- Co2BaAsPO8 (R3), -2% biaxial strain in the (0001) plane: DFT-LDA largest on-site spin moment 2.545 Bohr magnetons
- Ge4SSeTe2 (Pm): rev-vdW-DF2 formation energy from the elements -0.17 eV atom⁻¹
- Sn4Ni3 (C2/m), -2% biaxial strain in the (100) plane: DFT-LDA average volume per atom 16.8 Å³ per atom; vs lab value: unstrained Sn4Ni3 (C2/m): volume = 17.86 Å³/atom (diffraction)
- Zr2CaBaO6 (P4/mmm), at 2 GPa: DFT (PBEsol) computed lowest direct bandgap 3.467 eV
- SnTiZr2Te8 (P2/m): r2SCAN meta-GGA near-Fermi-level density of states (DOS, window half-width ≈ 0.4 eV) 0.372 states/eV per atom
- Bi2Sn2Ni3 (Cm): DFT (PBE) near-Fermi-level density of states (DOS, window half-width ≈ 0.2 eV) 0.516 states/eV per atom
- Co2NiSiGe (P3m1), +4.5% shear strain between [11-20] and [0001]: revTPSS near-Fermi-level density of states (DOS, window half-width ≈ 0.2 eV) 0.754 states/eV per atom
- SnHgSeTe (P4/mmm): PET-MAD-S 1.6 (machine-learned potential) (remark: without LO-TO splitting) highest-frequency Γ mode without LO–TO splitting 113 cm⁻¹
- AlB2N3 (R32): r2SCAN+D3(BJ) computed bandgap energy 1.76 eV
- orthorhombic germanium monoselenide, -0.8% biaxial strain in the (100) plane: GW (G0W0 from PBE) computed lowest direct bandgap 1.055 eV; vs lab value: unstrained GeSe (Pnma): smallest direct gap = 1.15 eV (single crystal, room-temperature absorption)
- SnZn2GeO6 (R3): SevenNet-l3i5 (machine-learned potential) bulk modulus K 179 GPa
- Eu2Cu6P5 (I4/mmm): PBE+U largest on-site spin moment 6.690 Bohr magnetons
- SnFe3 (Fm-3m), spins alternating (110) planes: r2SCAN meta-GGA net magnetic moment μ 0.00 μ_B/atom; vs lab value: SnFe3 (P63/mmc): saturation moment per atom = 1.7 μB (single crystal, 2 K, SQUID magnetometry)
- germanium carbide (R-3m): GFN1-xTB (tight binding) average volume per atom 12.9 Å³ per atom
- InB3P4 (P-43m): HSEsol computed bandgap energy 0.50 eV
- Zn2HgCd3Se6 (P3m1): DFT (PBE) (remark: doubtful: the gap is so narrow that the bands may be inverted) average electron effective mass 0.05 m₀
- MoNiCa2O6 (Fm-3m): PBE+U formation energy from the elements -2.44 eV atom⁻¹
- SnHfSr2Se6 (P4/mmm), at 2.5 GPa: PET-MAD-S 1.6 (machine-learned potential) average volume per atom 27.3 Å³ per atom
- Pt9Re (P-6m2): DFT-LDA formation energy from the elements 0.01 eV atom⁻¹
- ordered Ge0.75Sn0.25 (C2/m): r2SCAN meta-GGA average volume per atom 25.7 Å³ per atom
- CuAl (R-3m): PW91 computed bandgap energy 0.00 eV; vs lab value: CuAl (body-centered orthorhombic): band gap = 0 eV (metallic, no gap)
- CoCu3F6 (P2_1/c): PBE+U formation energy from the elements -1.72 eV atom⁻¹
- mercury indium selenide (I-4): PET-MAD-S 1.6+D3(BJ) (machine-learned potential) formation energy from the elements -0.59 eV atom⁻¹
- HgCd2S2Se (P3m1): DFT (PBE) computed lowest direct bandgap 0.155 eV